Computed values

When SbTeCl [P3m1] is calculated with DFT-r2SCAN, the bulk modulus is 18 GPa.
When Ru2FeSi [Fm-3m] is calculated with DFT-r2SCAN, the theoretical band gap is 0.00 eV.
We ran r2SCAN+rVV10 on a (01-18) slab of CaY$_{3}$In$_{4}$ [R-3m, No. 166] and found that its work function is 3.59 eV.
When matlockite-type BaBrF [P4/nmm, No. 129] is calculated with DFT-r2SCAN, the lattice thermal conductivity along a at 300 K by the Boltzmann equation in r2SCAN is 2.65 W/(m K), the lattice thermal conductivity along b at 300 K by the Boltzmann equation in r2SCAN is 2.65 W/(m K), the lattice thermal conductivity along c at 300 K by the Boltzmann equation in r2SCAN is 1.73 W/(m K), the free path beyond which half of the heat is carried at 300 K by the Boltzmann equation in r2SCAN is 11.2 nm, the mean lattice thermal conductivity with one isotope of each element at 300 K by the Boltzmann equation in r2SCAN is 2.36 W/(m K) and the share of the heat-carrying phonons' scattering that is by four-phonon collisions at 300 K by the Boltzmann equation in r2SCAN is 15.0 %.
We ran r2SCAN, from the optical spectrum on 2H-TaS$_{2}$ (wavelength: 800, thickness: 10) and found that its plasma energy of the free electrons is 3.00 eV. In the lab, TaS2 (P63/mmc) shows a plasma energy of 2.98 eV (single crystal, in the basal plane, in-plane reflectivity).
We ran r2SCAN+rVV10 on NaLa(SO$_{4}$)$_{2}$ [P-1, No. 2] and found that its magnetic moment is 0.00 μB/atom.
We ran DFT-r2SCAN on cubic quadruple perovskite PbMn$_{7}$O$_{12}$ and found that its formation energy is -1.99 eV/atom.
When Ti$_{2}$SnO$_{6}$ [P4$_{2}$/mnm, No. 136] is calculated with DFT-r2SCAN, the electronic permittivity is 5.83.